We ran PBE+D3(BJ) on ordered Ga0.5Al1.5O3 (R-3) (remark: doubtful: it includes the strain energy of another functional's geometry) and found that its ΔHf is -2.80 eV per atom.

When ordered Ge0.4Si0.6O2 (C2) (ε_biax = +1% in the (001) plane, all other strains zero) is calculated with MACE-MPA-0 (machine-learned potential), the E_strain is 1.147 meV atom⁻¹ and the avg. in-plane stress (+ = tension) is 0.835 GPa.

When zinc telluride (ZnTe) is calculated with HSE, the calculated smallest direct gap is 2.037 eV. Experimentally, it has a band gap of 2.39 eV (2 K).

When ordered Sn0.5Ge0.5Se (Pmc2_1) (uniaxial ε_[100] = +2%, ε⊥ = 0) is calculated with GLLB-SC, the harmonic average of the effective mass of holes over crystal directions is 0.439 m0.

We ran LDA on VSeS (P-6m2) (fixed WSeS cell) and found that its mean density of states in a window of roughly ±0.4 eV centred on EF is 0.659 states/eV per atom, its spin polarization P close to the Fermi level is -6.86 % and its maximum local spin moment is 0.568 Bohr magnetons.

When ordered Si0.5Ge0.5 (Pmma) (sheared by +5.4% between the [010] and [100] axes) is calculated with MACE-MPA-0 (machine-learned potential), the E_strain is 6.074 meV atom⁻¹ and the shear stress component is 1.644 GPa.

We ran PET-OMat-S (machine-learned potential) on In3GaP4 (P-43m) (on the lattice of In3GaAs4) and found that its vL (polycrystal) is 4.291 km/s, its shear sound speed (polycrystalline) is 2.772 km/s and its elastic-constant Debye temperature TD is 297.8 K.

When AuPdSn2 (P-3m1) is calculated with GGA-PBEsol, the mean density of states in a window of roughly ±0.2 eV centred on EF is 0.369 states/eV per atom and the average Fermi velocity is 9.410 10⁵ m/s.

We ran LDA on Sr2ZrRuO6 (P4/mmm) (remark: not the ground state) and found that its net spin moment is 0.00 μB/atom.

When Sr5V3Cr2O15 (P-3m1) is calculated with r²SCAN, the net spin moment is 0.04 μB/atom.

When aluminium nitride (AlN) (Fm-3m) is calculated with CHGNet 0.3.0 (machine-learned potential), the bulk modulus is 216 GPa. As measured, AlN (Fm-3m) has a bulk modulus of 295 GPa (powder, diamond anvil cell equation of state).

When Tb2BiO2 (I4/mmm) ((100)-plane biaxial strain: +1.5%) is calculated with WC, the mean density of states in a window of roughly ±0.2 eV centred on EF is 2.341 states/eV per atom, the spin polarization P close to the Fermi level is -94.54 % and the maximum local spin moment is 5.837 Bohr magnetons.

We ran r²SCAN+D3(BJ) on barium silicide (BaSi2) (P6/mmm) and found that its mean density of states in a window of roughly ±0.2 eV centred on EF is 0.559 states/eV per atom and its average Fermi velocity is 5.890 10⁵ m/s.

We ran GGA-PBEsol on Pt3Au (Pm-3m) and found that its average volume per atom is 15.5 Å3/atom.

We ran PW91 on IrMn (P4/mmm) (remark: doubtful: the run may have ended in a false, metastable or unconverged electronic or spin state) and found that its mean density of states in a window of roughly ±0.4 eV centred on EF is 1.030 states/eV per atom and its maximum local spin moment is 2.256 Bohr magnetons.

When PdNi7Ge4Si4 (Pm) is calculated with GGA-PBE, the average volume per atom is 13.3 Å3/atom.

We ran PBE+D3(BJ) on Hf3ZrSe5Te3 (Pm) (-3% biaxial strain in the (001) plane) and found that its cell parameter a is 6.330 Å, its unit cell dimension b is 3.676 Å, its c-axis lattice parameter is 12.82 Å, its density is 7.819 g/cm3, its average distance from each atom to its closest neighbor is 2.696 Å and its shortest Hf–neighbor distance in the first coordination shell is 2.630 Å.

We ran CHGNet 0.3.0+D3(BJ) (machine-learned potential) on Sb2Te3 (R-3m) (-1% biaxial strain in the (0001) plane) and found that its lowest zone-center optical phonon frequency (negative if imaginary) is 15.93 cm⁻¹.

When TiVO4 (P-421m) is calculated with GGA-PBE, the mean density of states in a window of roughly ±0.4 eV centred on EF is 0.387 states/eV per atom, the spin polarization P close to the Fermi level is 93.76 % and the maximum local spin moment is 0.940 Bohr magnetons.

We ran GGA-PBEsol on wurtzite MgTe (P63mc) (started as wurtzite) and found that its lowest zone-center optical phonon frequency (negative if imaginary) is 36.35 cm⁻¹ and its average electronic part of the relative permittivity is 5.574.

When a nanosheet of calcium dichloride (CaCl2) (biaxially strained in plane by -1.2%) is calculated with HSE, the ionisation energy is 9.21 eV.

When Ti2RuAl (P4/mmm) is calculated with MACE-MPA-0 (machine-learned potential), the average volume per atom is 15.1 Å3/atom.

When TiTaMo2 (Fm-3m) is calculated with GGA-PBEsol, the mean density of states in a window of roughly ±0.2 eV centred on EF is 1.214 states/eV per atom and the average Fermi velocity is 4.877 10⁵ m/s.

When a nanosheet of ordered W0.5Mo0.5O3 is calculated with HSE (remark: doubtful), the ionisation energy is 9.75 eV.